Simulation summary

Within PET-OMat-S (machine-learned potential), rhombohedral KTaO3 (#148) is found to have an atomic volume of 15.8 Å^3/atom. Experiment gives KTaO3 (Pm-3m) a volume of 12.69 Å³/atom (298 K, diffraction).

Within HSE06, AgInSSe (Cc) is found to have an atomic volume of 26.5 Å^3/atom.

Within HSE06, BaCaIr2Ge6 (Amm2) (at 12 GPa) is found to have an atomic volume of 18.3 Å^3/atom.

Within MACE-MPA-0 (machine-learned potential), tetragonal Ag2Cu5 (#139) is found to have an atomic volume of 13.8 Å^3/atom.